When antifluorite Li2Se (space group Fm-3m) (-2% uniaxial strain along [111]) is calculated with PBEsol (remark: without LO-TO splitting), the highest optical phonon frequency at Γ is 365 cm-1. We ran PET-OMAD-S (machine-learned potential) on Ga3PSb2 (space group Imm2) (remark: without LO-TO splitting) and found that its highest optical phonon frequency at Γ is 340 cm-1. When ZrTi2TaN4 (space group P4mm) is calculated with PBEsol (remark: without LO-TO splitting), the highest optical phonon frequency at Γ is 618 cm-1. We ran PBEsol on SnCdZnTe<sub>3</sub> (space group P3m1) (remark: without LO-TO splitting) and found that its highest optical phonon frequency at Γ is 167 cm-1. We ran PET-OMAD-S (machine-learned potential) on HgCdSeTe (space group Pmm2) (remark: without LO-TO splitting) and found that its highest optical phonon frequency at Γ is 169 cm-1. When Pb<sub>2</sub>SnS<sub>2</sub>Se (space group I4/mmm) is calculated with LDA (remark: without LO-TO splitting), the highest optical phonon frequency at Γ is 172 cm-1. When Ga2AlN3 (space group P3m1) (+2% biaxial strain in the (0001) plane) is calculated with PBEsol (remark: without LO-TO splitting), the highest optical phonon frequency at Γ is 731 cm-1. We ran PBEsol on CaC2-type LaC<sub>2</sub> (remark: without LO-TO splitting) and found that its highest optical phonon frequency at Γ is 1650 cm-1. Experimentally, unstrained SiO2 (P42/mnm) has a highest zone-centre phonon of 966.2 cm⁻¹ (Raman). We ran PBEsol on beta-cristobalite SiO<sub>2</sub> (space group I-42d) (uniaxially strained by -2% along [001]) (remark: without LO-TO splitting) and found that its highest optical phonon frequency at Γ is 1110 cm-1. When B1 TaC (P = 2.5 GPa) is calculated with PET-OMAD-S (machine-learned potential) (remark: without LO-TO splitting), the highest optical phonon frequency at Γ is 572 cm-1. When unstrained CeO2 (cubic fluorite, Fm-3m) is measured, the highest zone-centre phonon is 462 cm⁻¹ (powder, Raman spectroscopy). When cubic CeO<sub>2</sub> (+2% (001) biaxial strain, out-of-plane dimension fixed) is calculated with SevenNet-0 (machine-learned potential) (remark: without LO-TO splitting), the highest optical phonon frequency at Γ is 403 cm-1. We ran MACE-MPA-0 (machine-learned potential) on γ-TiAl (P = 10 GPa) (remark: without LO-TO splitting) and found that its highest optical phonon frequency at Γ is 326 cm-1. We ran PET-OMAD-S (machine-learned potential) on TiHfCN (space group P4/mmm) (remark: without LO-TO splitting) and found that its highest optical phonon frequency at Γ is 667 cm-1. Experiment gives LiH (Fm-3m) at ambient pressure a highest zone-centre phonon of 592.4 cm⁻¹. We ran PBEsol on LiH (space group Fm-3m) (at 10 GPa) (remark: without LO-TO splitting) and found that its highest optical phonon frequency at Γ is 822 cm-1. When rock-salt HfC (space group Fm-3m) (at 4 GPa) is calculated with PET-OMAD-S (machine-learned potential) (remark: without LO-TO splitting), the highest optical phonon frequency at Γ is 422 cm-1. We ran r2SCAN on Hf<sub>3</sub>ZrN<sub>4</sub> (space group P-6m2) (remark: without LO-TO splitting) and found that its highest optical phonon frequency at Γ is 645 cm-1. We ran rev-vdW-DF2 on Si<sub>2</sub>GeSn (space group Pmm2) (+2.25% (001) biaxial strain, out-of-plane dimension fixed) (remark: without LO-TO splitting) and found that its highest optical phonon frequency at Γ is 397 cm-1. When RuZr<sub>3</sub>N<sub>4</sub> (space group I4/mmm) is calculated with PBEsol (remark: without LO-TO splitting), the highest optical phonon frequency at Γ is 581 cm-1. When MoRhCo<sub>2</sub> (space group P4/mmm) is calculated with MACE-MPA-0 (machine-learned potential) (remark: without LO-TO splitting), the highest optical phonon frequency at Γ is 218 cm-1. We ran PET-MAD-S 1.6 (machine-learned potential) on TiNbC (space group R3m) (remark: without LO-TO splitting) and found that its highest optical phonon frequency at Γ is 651 cm-1. As measured, AlP (zincblende, F-43m) at ambient pressure has a zone-centre TO phonon of 54.5 meV, or 440 cm⁻¹. When zinc-blende AlP (space group F-43m) (at 6 GPa) is calculated with PBEsol (remark: without LO-TO splitting), the highest optical phonon frequency at Γ is 468 cm-1. We ran PET-OMAD-S (machine-learned potential) on In<sub>2</sub>AlP<sub>2</sub>Sb (space group I-4m2) (remark: without LO-TO splitting) and found that its highest optical phonon frequency at Γ is 382 cm-1. When Li<sub>2</sub>RhIn (space group F-43m) is calculated with PBEsol (remark: without LO-TO splitting), the highest optical phonon frequency at Γ is 395 cm-1. When LaPb3 (space group Pm-3m) is calculated with PBEsol (remark: without LO-TO splitting), the highest optical phonon frequency at Γ is 120 cm-1.